Calculations on monoclinic As4SeO [Pc, #7] (P = 2 GPa) with rev-vdW-DF2 yield an average volume per atom of 19.4 Å³/atom.

Calculations on orthorhombic IrNiGe2 [Pmn21, #31] ((001) biaxial strain, ε = -2%) with PET-OMat-S (machine-learned potential) yield an average volume per atom of 14.9 Å³/atom.

Calculations on monoclinic MnSbS2Br [C2/m, #12] (spin-unpolarized) with DFT (PBEsol) yield an average volume per atom of 18.9 Å³/atom. Measurements on MnSbS2Br (C2/m) find a volume of 23.38 Å³/atom (diffraction).

Calculations on orthorhombic Nb2CN [Imma, #74] with DFT (PBEsol) yield an average volume per atom of 10.8 Å³/atom.